At the PBE level, Ni4SiGe3 in Pm ((001) biaxial strain, ε = +1%) shows a maximum first-shell Ge–neighbour separation r_max of 2.876 Å and an out-of-plane strain normal to (001) of -1.085 %. According to PBE, body-centered cubic nickel has an average DOS within approximately ±0.2 eV of the Fermi level of 1.648 states/eV per atom, an average Fermi velocity of 2.681 10⁵ m/s, a DOS spin polarization near E_F of -66.68 %, a largest atomic spin magnetic moment of 0.559 μ_B and a structural energy difference ΔE relative to the fcc phase of 94.91 meV/atom. Experiment gives Ni (fcc, Fm-3m) an ordered moment of 0.6 μB (for Ni, 0 K, neutron diffraction). At the PBEsol level, Pb2ScNbO6 (PSN) in Amm2 shows a V/N of 13.7 Å3/atom. At the PBE+D3(BJ) level, HfZrBr4Cl4 in P2 (+3% axial strain in the [100] direction) shows a strain energy of 2.255 meV/atom and a uniaxial tensile stress (negative in compression) of 0.854 GPa. According to PET-OMat-S (machine-learned potential), Al4P3As in Amm2 has a polycrystalline shear modulus in the Voigt-Reuss-Hill approximation of 44.66 GPa, a Hill-averaged Young's modulus of 112.7 GPa, a ν_VRH of 0.262, a H_V (empirical estimate) of 6.744 GPa, an isotropic aggregate V_P of 7.214 km s⁻¹ and a transverse acoustic velocity v_T in polycrystalline form of 4.096 km s⁻¹. According to HSE06, Zn3GeO4 in R3m has a calculated minimum vertical band gap of 2.067 eV. According to r2SCAN, ZnCdHgSe3 in P3m1 has a calculated minimum vertical band gap of 0.406 eV. According to SevenNet-0 (machine-learned potential), GaAs (gallium monoarsenide) has a polycrystalline shear modulus in the Voigt-Reuss-Hill approximation of 26.41 GPa, a Hill-averaged Young's modulus of 68.85 GPa, an elastic stiffness constant C11 of 85.38 GPa, an elastic stiffness constant C12 of 44.89 GPa, an elastic stiffness constant C44 of 31.55 GPa and a ν_VRH of 0.303. As measured, it has a shear modulus of 47 GPa (polycrystal, 298 K), a Young's modulus of 119 GPa (single crystal), a C11 of 118.8 GPa (single crystal, 300 K), a C12 of 53.2 GPa, a C44 of 59.5 GPa (298 K) and a Poisson's ratio of 0.29 (sphalerite). According to LDA, Ge2Si in Fm-3m (remark: without LO-TO splitting) has a maximum zone-center phonon frequency (no LO-TO splitting) of 234 cm^-1. According to PBE, CdZnTe2 in P3m1 ((0001) biaxial strain, ε = +0.5%) has a lowest zone-centre optic mode frequency (negative when imaginary) of 34.03 cm^-1. According to PBEsol, BaSrTi2O6 (BST 50/50) in Fm-3m has a m_e* of 0.55 m₀. At the EAM (force field) level, Fe3Co2Ni in Cmmm (-1.5% axial strain in the [100] direction) (remark: doubtful: it relaxed to a cell whose proportions differ from the given one's by over 8%) shows a V/N of 11.4 Å3/atom. At the PET-OMAD-S (machine-learned potential) level, Sc3BTl in Pm-3m shows a V/N of 19.8 Å3/atom. As measured, Sc3BTl (Pm-3m) has a volume of 18.47 Å³/atom (diffraction). At the PBEsol level, KAsO2 in Pbcm (-2% biaxial strain in the (100) plane) shows a strain energy of 4.653 meV/atom and a mean in-plane stress (negative in compression) of -1.945 GPa. At the PBEsol level, GeSi3C3Sn in Pm shows an a-axis length of 5.991 Å, a b-axis length of 3.261 Å, a unit-cell parameter c of 6.476 Å, a density of 4.304 g/cc, a mean nearest-neighbor separation of 1.957 Å and a ∠(a, c) of the conventional cell of 108.2 °. At the LDA level, Zn4Ta2O9 in P-3c1 ((10-10) biaxial strain, ε = +3%) shows a unit-cell parameter c of 14.44 Å, a density of 7.766 g/cc, a minimum first-shell distance around Ta of 1.878 Å, a maximum first-shell Ta–neighbour separation r_max of 2.161 Å and an out-of-plane strain normal to (10-10) of -2.746 %.